Calculated properties

1. Sc2SeTe (R-3m): vdW-DF-cx density of states within about 0.2 eV of the Fermi energy 0.591 states/eV per atom, mean carrier speed at the Fermi energy 3.179 10⁵ m/s
2. orthorhombic CuIn (No. 51): DFT-HSE06 ΔE_f 0.02 eV atom⁻¹
3. KBaHgAs (F-43m): PET-OMAD-S (machine-learned potential) (remark: without LO-TO splitting) maximum zone-center phonon frequency (no LO-TO splitting) 130 cm⁻¹
4. tetragonal ZnAu3 (No. 123): BEEF-vdW average volume per atom 17.6 Å³/atom; vs measured: ZnAu3 (Cmce): volume 16.26 Å³/atom (diffraction)
5. CdMg2SeTe2 (C222): DFT-HSE06 (remark: doubtful: the cell is unstable against strain in DFT) G_VRH 16.01 GPa, E_VRH 43.12 GPa, Hill-averaged Poisson ratio 0.347, longitudinal sound speed in the polycrystalline material 3.744 km/s, polycrystalline transverse sound velocity 1.813 km/s, Debye temperature derived from elastic moduli 199.4 K
6. tetragonal AuV8 (No. 139), ε_biax = +2% in the (001) plane: DFT-r2SCAN lowest optical phonon frequency at Γ (imaginary shown as negative) 106.2 cm⁻¹
7. cubic LaAl (No. 221): DFT-HSE06 density of states within about 0.2 eV of the Fermi energy 0.217 states/eV per atom, mean carrier speed at the Fermi energy 6.777 10⁵ m/s
8. tetragonal Al2InBN4 (No. 111), +3% biaxial strain in (001), no Poisson relaxation: DFT-r2SCAN elastic strain energy 26.27 meV per atom, average of the two in-plane principal stresses (tension taken as positive) 13.21 GPa